Calculated properties

| crystal | space group | system | functional | remark | result | experiment |
|---|---|---|---|---|---|---|
| Nb0.5Mn0.5B2 | P6/mmm | substitutionally disordered alloy | r2SCAN | - | mean nearest neighbour distances (Nb–B) 2.43 Å; mean nearest neighbour distances (Mn–B) 2.39 Å | - |
| Hf3BN2 | Immm | (011) face, N-terminated, with Hf and N beneath and, on the other side, Hf-terminated, with B beneath | r2SCAN | - | mean surface energy 2.62 J/m²; mean tensile surface stress averaged over directions 0.9 N/m | - |
| Gd0.25Y0.75TaO4 | C2/c | substitutionally disordered alloy | r2SCAN | - | volume 12.4 Å³ per atom | - |
| β-germanium diselenide | P21/c | arsenic dopant on a selenium site, 4e site (0.43, 0.17, 0.4) | HSE06 | - | zero phonon line (hole capture at charge -1) 1.45 eV; relaxation energy (hole capture at charge -1) 0.30 eV; mean phonon energy (hole capture at charge -1) 27 meV; classical barrier to nonradiative capture (hole capture at charge -1) 1.12 eV; emission peak if radiative (hole capture at charge -1) 1.15 eV; emission width at 300 K (hole capture at charge -1) 0.30 eV | - |
| Ge4Se3S | Pmn21 | (010) face, Ge2SeS-terminated, with Ge2Se2 beneath | r2SCAN | - | outer atoms move out from slab middle (Se) -0.24 Å; outer atoms move out from slab middle (S) -0.45 Å | - |
| pabstite (BaSnSi3O9) | - | aluminum dopant on a silicon site | HSE06 | further charges may be stable | transition level above valence band (0/-1) 1.11 eV; transition level below conduction band (0/-1) 4.69 eV | - |
| Zn8Se7S | F-43m | nitrogen dopant on a sulfur site | r2SCAN with HSE06 band edges | - | transition level above valence band (0/-1) 0.12 eV; transition level below conduction band (0/-1) 2.35 eV | - |
| luberoite (Pt5Se4) | - | - | r2SCAN | - | volume 18.8 Å³ per atom | volume = 18.35 Å³/atom (diffraction) |